formula; symmetry; system; functional; remark; result; experimental value
hexagonal antiperovskite Ba3BiN; -; -; LDA; doubtful: it includes the strain energy of another functional's geometry; energy of formation -1.0 eV/atom; -
Cl4PbSn; Pmn21; -; PET-OMat-S (machine-learned potential); -; volume 29 Å³/atom; -
Ge2Pt3SiTi3(100) surface; I-4m2; 4.2-Å-thick slab; GGA-PBE; -; "mean distance to the nearest neighbour 2.488 Å; distance between the film's outermost nuclei 3.725 Å; shortest distance between two atoms 2.385 Å"; -
briartite (Cu2FeGeS4); -; Ga replacing Ge, 1/4 substitution; GGA-PBEsol; -; "lattice constant a 5.258 Å; lattice constant c 10.42 Å; change in volume per atom 0.117 %"; -
PdSn4; Ccce; -; GGA-PBEsol; -; volume 24 Å³/atom; volume = 23.55 Å³/atom (diffraction)
O7TaY3; Cmcm; -; r²SCAN; -; "density 6.445 g/cm³; mean distance to the nearest neighbour 2.088 Å; lattice constant a 10.55 Å; lattice constant b 7.314 Å; lattice constant c 7.472 Å; mean distance from Y to its 4 nearest neighbours 2.284 Å"; -
Hf3ZrO8; Pmm2; Ti substituting for Hf (site 2 of 2), 1 in 6; GGA-PBEsol; -; "lattice constant a 3.541 Å; lattice constant b 7.109 Å; lattice constant c 5.157 Å; mean distance from the doped site to its 4 nearest neighbours 1.882 Å; change in volume per atom -0.441 %"; -
AlAsBiIn(11-20) surface; R3m; 11.2-Å-thick slab; r²SCAN; -; ionization energy 4.8 eV; -
MgZr3(111) surface; Pm-3m; 7.7-Å-thick slab; GGA-PBE; doubtful: it includes the strain energy of another functional's geometry; surface energy 1.5 J/m2; -
orthorhombic lithium superoxide(001) surface; -; 3.9-Å-thick slab; GGA-PBEsol; -; calculated band gap 0.0 eV; -
PdPt7Ge4Si4; Cm; -; LDA; -; "density 12.80 g/cm³; mean distance to the nearest neighbour 2.425 Å; lattice constant a 11.95 Å; lattice constant b 7.236 Å; lattice constant c 5.628 Å; β of the conventional cell 90.32 °"; -
MoSSe; -; Cl replacing Se in a sheet, 8.33% Cl doping; GGA-PBE; doubtful; work function 3.8 eV; -
ordered W0.5Mo0.5Te2; -; As replacing Te (site 4 of 4) in a sheet, 12.5% As doping; GGA-PBEsol; -; "height between the outermost atoms 4.204 Å; mean distance from the doped site to its 3 nearest neighbours 2.530 Å; change in area per atom 1.030 %"; -
nickel gallium sulfide; -; neutral Ga monovacancy in a sheet, vs. pure elements, 28 atoms/cell; SevenNet-0+D3(BJ) (machine-learned potential); -; defect formation energy 2.1 eV; -
cadmium tin phosphide(11-20) surface; P3m1; 4.1-Å-thick slab; WC; -; calculated band gap 1.5 eV; CdSnP2 (chalcopyrite, I-42d): band gap = 1.16 eV (300 K, direct, undoped)
1T-tantalum disulfide; P-3m1; atomically thin sheet, layer count 2; GGA-PBEsol; -; density of states within about 0.2 eV of the Fermi level 0.491 states/eV per atom; -
Cu5Ni2(001) surface; C2/m; 14.9-Å-thick slab; GGA-PBEsol; -; density of states within about 0.2 eV of the Fermi level 0.646 states/eV per atom; -
ordered Hf0.75Zr0.25NbN2; P-6m2; -; LDA; doubtful: it includes the strain energy of another functional's geometry; energy of mixing from HfNbN2 and ZrNbN2 in the P-6m2 structure 0.394 meV/atom; -
Mo3NbTa(11-20) surface; R3m; 6.8-Å-thick slab; PET-OMat-S (machine-learned potential); -; surface energy 2.7 J/m2; -
HfN2W(11-20) surface; P-6m2; 4.4-Å-thick slab; GGA-PBEsol; -; work function 4.1 eV; -
tetragonal tin monoxide; -; atomically thin sheet, 1-layer; MACE-MPA-0 (machine-learned potential); doubtful: it includes the strain energy of another functional's geometry; energy of formation -1.3 eV/atom; -
rutile germanium dioxide(101) surface; -; 4.8-Å-thick slab; HSE06@PBE; -; electron affinity 4.2 eV; -
V5Si3; P63/mcm; W substituting for V (8-fold site), 1 in 20; GGA-PBE; -; "density of states within about 0.4 eV of the Fermi level 0.964 states/eV per atom; spin polarisation near the Fermi level 0.35 %; largest spin moment on one atom 0.080 μB"; -
ordered MgS0.25Se0.75; R3m; neutral Mg monovacancy (site 2 of 4), 32-site supercell; revPBE; -; "net spin moment of the cell 2 μB; largest spin moment on one atom 0.541 μB"; -
In2TeSe; Cm; -; PBE+D3(BJ); -; mean spacing of the layers 8.566 Å; -
AgBrClNa(11-20) surface; R3m; 6.1-Å-thick slab; GGA-PBEsol; -; electron affinity 2.8 eV; -
baddeleyite-type hafnium oxide; -; -; HSE06@PBE; -; "calculated widest gap near the Fermi level 5.862 eV; calculated gap between filled and empty levels 5.862 eV"; band gap = 5.7 eV (monoclinic)
CdPbSe2; R-3m; -; RPBE; -; hole mass (harmonic mean over directions) 0.421 m_e; -
shcherbinaite (vanadium pentoxide); -; (010)-oriented surface, 11.5-Å-thick slab; PET-OMAD-S (machine-learned potential); -; surface energy 0.7 J/m2; -
AsCu2(100) surface; P4/nmm; 3.8-Å-thick slab; r²SCAN; -; work function 5.0 eV; -
BiK2O6Sb; R3; -; PBE+D3(BJ); doubtful: it includes the strain energy of another functional's geometry; energy of mixing from KSbO3 and KBiO3 in the R-3 structure 2.3 meV/atom; -
Mg4SnSiO8; F-43m; -; r2SCAN+D3(BJ)-ATM; -; static permittivity 9; -